Calculated properties

compound  space group  case  method  volume [Å³ per atom]  measured
C40 chromium disilicide  P6222, hexagonal  under uniaxial strain of +1% in the [11-20] direction  SCAN+rVV10  11.6  unstrained CrSi2 (P6422): volume 12.02 Å³/atom (diffraction)
GeN  Pnnm, orthorhombic  -  WC  14.8  -
BaAgNiAl5  Imm2, orthorhombic  -  PET-OMat-S (machine-learned potential)  19.7  -
Cs2SiCl5Br  I4mm  -  PET-MAD-S 1.6 (machine-learned potential)  31.0  -
C12H12CrO6  R3, rhombohedral  -  r²SCAN+D3(BJ)  9.6  volume 10.30 Å³/atom (293 K, diffraction)
Fe5CoNi2  I4/mmm, tetragonal  -2% equibiaxial strain in (001)  MEAM (force field)  11.4  -
CoPdZrSi2  F222, orthorhombic  atomic ordering with F222 symmetry  r²SCAN  14.5  -
LiMnAsO  Pmma  -  r²SCAN  14.2  -
ordered BaZnSe1.5S0.5  P1, triclinic  -  GGA-PBEsol  33.4  -
GeO2 (germanium oxide)  I4/m, tetragonal  -  GGA-PBEsol  11.5  GeO2 (P42/mnm): volume 9.21 Å³/atom (diffraction)
Ni3Zn  I4/mmm, tetragonal  -  optB86b-vdW  11.2  -
ordered HfS0.5Se1.5  Pm, monoclinic  -  r²SCAN+rVV10  24.5  -
Sc4Pd2AgIn  R-3m, rhombohedral  -1% equibiaxial strain in (11-20)  GGA-PBEsol  18.8  -
Ti6C5O  C2/m, monoclinic  -  SevenNet-0 (machine-learned potential)  10.1  -
TiSnPtS6  R3, rhombohedral  +2% equibiaxial strain in (0001)  r²SCAN+D3(BJ)  21.1  -
In4Al2N3As3  P3m1, trigonal  -  GGA-PBEsol  19.5  -
Sc3PtAu2  P4/mmm, tetragonal  -  MACE-MPA-0 (machine-learned potential)  19.1  -
InAl5As4P2  P3m1, trigonal  P = 4 GPa  GGA-PBEsol  21.8  -
PbTe  P63mc  -  r²SCAN+rVV10  37.1  PbTe (Fm-3m): volume 33.73 Å³/atom (diffraction)
W2Ru5  R-3m, rhombohedral  +1.2% equibiaxial strain in (0001)  r²SCAN  14.5  -
ordered PbS0.25Se0.5Te0.25  F222, orthorhombic  -  HSE  30.1  -
MgSc2GeN4  I-42m  -1.5% uniaxial strain along [100]  GGA-PBEsol  13.1  -
Ti2HfS4Se2  Cm, monoclinic  P = 4 GPa  LDA  18.2  -
Sc5Ga3  P63/mcm  -  GGA-PBEsol  20.4  -